Simulation summary

Q: What does r²SCAN+rVV10 give for BaHgZn3Te5 (P213)?
A: The incompressibility is 35 GPa.

Task: estimate the r2SCAN result for delafossite CuO2Pr.
Answer: D_calc 5.55 g cm⁻³ and E_compound − E_competing phases 35 meV atom⁻¹

As measured, HfMn6Sn6 (P6/mmm) has an ordered moment of 2.18 μB (powder, for Mn, 2 K, neutron diffraction).
Task: estimate the r2SCAN result for hexagonal HfMn6Sn6 intermetallic (P6/mmm).
Answer: maximum atomic magnetic moment μ_max 3.59 Bohr magnetons, magnetic polarization J 0.00 T, magnitude of the spin polarisation of the Fermi-level density of states 0.00 % and energy of the lowest non-ferromagnetic order relative to the ferromagnetic state -29.7 meV per magnetic atom

Q: What does r2SCAN give for orthorhombic titanium silicide Ti11Si5 (Amm2)?
A: The E_f is -0.60 eV atom⁻¹.

Task: estimate the r2SCAN result for Nd3SmPa4O16 (P-4m2) (remark: 4f moments left out).
Answer: net spin moment 0.00 μB/atom

Task: estimate the HSE06, as a correction to r²SCAN+rVV10 result for the (110) tetragonal indium iridium oxide In2IrO6 surface (P42/mnm).
Answer: ionization potential from the HSE06 hybrid functional 7.59 eV and depth of the HSE06 conduction band edge below the vacuum level at the most stable surface 6.40 eV

Task: estimate the r²SCAN+U result for tetragonal yttrium molybdenum oxide Y2Mo2O7 (I41/a) (element: O).
Answer: E_f(V_O) at the surface 3.66 eV

Task: estimate the HSE06 result for orthorhombic ordered AlAs0.2P0.8 (Cmc21).
Answer: calculated energy band gap 2.59 eV

Q: What does r2SCAN give for a neutral nitrogen vacancy (V_N) in tetragonal In5N4Ni13Pd4Zn2 (P4/mmm) (N-rich)?
A: The defect formation energy is 0.47 eV.

Task: estimate the a learned potential, on a structure that the potential relaxed and DFT didn't result for NaZr12O6 (P2/m).
Answer: volume after relaxation with a machine-learning interatomic potential instead of DFT 17.74 Å³ per atom, E_f (MLIP energy and geometry, not DFT-relaxed) -1.673 eV atom⁻¹ and energy relative to competing phases from a machine-learning potential, on a geometry optimized with the potential but not with DFT 231 meV atom⁻¹

Task: estimate the r2SCAN result for triclinic ordered CuIn0.5Al0.5Se1.5S0.5 (P1).
Answer: ε_∞ (r2SCAN) 8.06

Q: What does r²SCAN+U give for triclinic platinum tungsten oxide PtW7O24 (P-1)?
A: The calculated energy band gap is 0.55 eV.

Task: estimate the r2SCAN result for trigonal silver indium oxide Ag8In3O6 (P-3).
Answer: net spin moment 0.00 μB/atom

Q: What does r2SCAN give for the (331) surface of Co2ZrIn (Fm-3m)?
A: The vacuum work function is 3.83 eV.

Task: estimate the HSE06 result for TaO(AsO4) (Pca21).
Answer: calculated smallest valence-to-conduction band separation at the same k-point 5.37 eV

Q: What does PBEsol give for trigonal sodium hafnium nitride NaHf2N3 (P-3m1)?
A: The calculated energy band gap is 1.84 eV.